{"compound": "zincblende zinc monoselenide", "system": "at 3 GPa", "observed": "ZnSe (zincblende, F-43m) at ambient pressure: band gap 2.7 eV (298 K)", "method": "LDA", "calculated Eg (direct) [eV]": 1.357}
{"compound": "B2 MgY", "space_group": "Pm-3m", "system": "+2.4% uniaxial strain along [110], other dimensions held", "method": "AM05", "calculated VBM–CBM gap [eV]": 0.0}
{"compound": "half-Heusler YNiSb", "method": "PBEsol", "remark": "without LO-TO splitting", "highest optical phonon frequency at Γ [1/cm]": 202}
{"compound": "HfPtSi", "space_group": "F-43m, no. 216", "system": "+1.5% biaxial strain in the (111) plane", "method": "SevenNet-l3i5 (machine-learned potential)", "elastic strain energy [meV per atom]": 4.532, "average in-plane stress (tensile positive) [GPa]": 2.568}
{"compound": "hcp rhenium", "method": "EAM (force field)", "lowest optical-branch frequency at the BZ center (negative for an imaginary mode) [1/cm]": 126.9}
{"compound": "NaAg2", "space_group": "Fd-3m", "system": "+1% biaxial strain in the (001) plane", "method": "PBEsol", "bulk resistivity at room temperature [uOhm cm]": 5}
{"compound": "cristobalite-type BAsO4", "space_group": "I-4", "observed": "volume 11.26 Å³/atom (diffraction)", "method": "PBEsol", "average volume per atom [Å³ per atom]": 12}
{"compound": "IrCu", "space_group": "P4/mmm, no. 123", "method": "r²SCAN", "average volume per atom [Å³ per atom]": 13}
{"compound": "TiWPtCu", "space_group": "P4mm", "method": "r²SCAN", "product of resistivity and electron mean free path in the ab plane [10⁻¹⁶ Ω m²]": 8.921, "bulk resistivity × MFP, c direction [10⁻¹⁶ Ω m²]": 18.22}
{"compound": "LaIr2", "space_group": "Fd-3m, no. 227", "method": "PET-OMAD-S (machine-learned potential)", "remark": "without LO-TO splitting", "highest optical phonon frequency at Γ [1/cm]": 183}
{"compound": "wurtzite AlN", "space_group": "P63mc", "system": "+2.4% uniaxial strain along [1-100], other dimensions held", "method": "PBEsol", "elastic strain energy [meV per atom]": 6.898, "uniaxial stress (+ tensile, − compressive) [GPa]": 8.803}
{"compound": "rocksalt tantalum(IV) carbide", "space_group": "Fm-3m, no. 225", "system": "+1.6% biaxial strain in the (001) plane", "observed": "unstrained TaC (fcc, Fm-3m): resistivity 30 μΩ cm (293 K)", "method": "PBEsol", "bulk resistivity at room temperature [uOhm cm]": 18}